DFT results

Ag2Ga2TeS3 (C2)
functional: AMSET without the carriers' screening of phonons (r2SCAN's bands fitted to HSE06's, with spin-orbit coupling)
share of polar phonons in the pure crystal's scattering of holes at 600 K: 90 %
ratio of the best axis's peak power factor with holes at 600 K by AMSET to the worst axis's at that doping: 1.5
peak power factor with holes at 600 K by AMSET along the best axis: 5.8 μW/(cm K²)
conductivity with 10¹⁹ holes per cm³ at 600 K by AMSET: 7 S/cm
mobility with 10¹⁹ holes per cm³ at 600 K by AMSET: 4 cm²/(V s)

FeCoNi2 (F-43m)
functional: r2SCAN meta-GGA
formation energy: -0.02 eV/atom

L-antimony(III) oxyfluoride
functional: r2SCAN meta-GGA
Fröhlich coupling α of the electrons: 3.56
binding of the electrons' large polaron: 183.8 meV
Fröhlich coupling α of the holes: 3.91
electronic permittivity behind the polarons: 3.70
static permittivity behind the polarons: 20.4

yttrium dititanate (#4)
functional: r2SCAN meta-GGA
least principal strain coefficient in a field along the polar axis: -2.2 pC/N
largest coupling of a shear thickness vibration: 1.0 %
largest transverse coefficient e31,f of a clamped film: 0.48 C/m²
largest harvesting figure e31,f²/ε: 0.9 GPa

Ni2OsIr2 (C2/m)
functional: r2SCAN meta-GGA
bulk modulus: 329 GPa

Ag2MgPtS4 (#12), temperature: 300
functional: Boltzmann equation in PET-MAD, on a structure that the potential relaxed and DFT didn't
mean lattice thermal conductivity at 300 K by the Boltzmann equation in a learned potential: 6.43 W/(m K)
lattice thermal conductivity in its best direction at 300 K by the Boltzmann equation in a learned potential: 7.96 W/(m K)
lattice thermal conductivity in its worst direction at 300 K by the Boltzmann equation in a learned potential: 3.63 W/(m K)
ratio of the best direction's lattice thermal conductivity to the worst's at 300 K by the Boltzmann equation in a learned potential: 2.19
mean lattice thermal conductivity with one isotope of each element at 300 K by the Boltzmann equation in a learned potential: 6.50 W/(m K)
mean width of the phonons, as a share of their frequency, at 300 K by the Boltzmann equation in a learned potential: 2.28 %

Li3PbBi3ZnCl16 (#3)
functional: r2SCAN+rVV10
formation energy: -1.48 eV/atom

NaBa2GaSe4 (#62)
functional: r2SCAN meta-GGA
volume: 30.3 Å³/atom

Mg4PtCu (#97)
functional: r2SCAN meta-GGA
shear modulus: 31 GPa
Young's modulus: 81 GPa

barium monogermanide (#63)
functional: r2SCAN meta-GGA
shear modulus: 20 GPa
Young's modulus: 50 GPa

alpha-carbon tetrafluoride
functional: optB86b-vdW
net magnetic moment: 0.00 μB/atom

Gd3Y5O12 (#1)
functional: r2SCAN meta-GGA
shear modulus: 63 GPa
Young's modulus: 165 GPa

hexagonal ErInO3
functional: HSE06 hybrid DFT
remark: 4f levels left out
calculated least direct gap: 3.74 eV
calculated band gap with spin-orbit coupling: 3.48 eV

Mn3Sb2S6 (#36)
functional: derived from Berry phases for the Born charges (r2SCAN+rVV10)
mean Born charge of Sb: 5.08 e

NdInO3 (P63cm)
functional: r2SCAN+rVV10
formation energy: -2.80 eV/atom

KZnGa3P4 (R3m)
functional: G0W0@r2SCAN (with r2SCAN's spin-orbit coupling added)
calculated least direct gap by G0W0 with spin-orbit coupling: 1.27 eV

La2RuOs3 (R-3m)
functional: revTPSS
formation energy: 0.02 eV/atom

V2Mo2O11 (#2)
functional: r2SCAN+U with the gap of HSE06, with independent particles
film's extinction coefficient k at 248 nm: 1.46
film's refractive index n at 248 nm: 2.87

PbBi3 (#166)
functional: G0W0@r2SCAN
lifetime of electrons at 2 eV by G0W0: 7.4 fs
inelastic mean free path of electrons at 2 eV by G0W0: 13.2 nm
inelastic mean free path of electrons at 5 eV by G0W0: 2.5 nm
lifetime of holes at 2 eV by G0W0: 6.0 fs
inelastic mean free path of holes at 2 eV by G0W0: 6.0 nm

CsCuO2 (#148)
functional: r2SCAN+U
volume: 20.3 Å³/atom
expt.: CsCuO2 (Cmcm): volume = 21.59 Å³/atom (diffraction)

Li2ZnTiO4 (I-42m)
functional: r2SCAN+U
density: 3.59 g/cm³
energy above competing phases: 51 meV/atom

LiCuMo2N4 (#160)
functional: r2SCAN+rVV10
width of the hyperbolic range of photon energy: 0.00 eV
chroma C*: 4
lightness L*: 63
redness a*: -2
yellowness b*: -4
least plasma energy over polarisations: 1.10 eV

SrGe(BO3)2 (R-3)
functional: r2SCAN meta-GGA
density: 4.25 g/cm³
energy above competing phases: 6 meV/atom
cohesive energy: 6.07 eV/atom

Mg2CdCl6 (#12), temperature: 300
functional: r2SCAN+rVV10
lattice thermal conductivity along c at 300 K by the Boltzmann equation in r2SCAN: 1.14 W/(m K)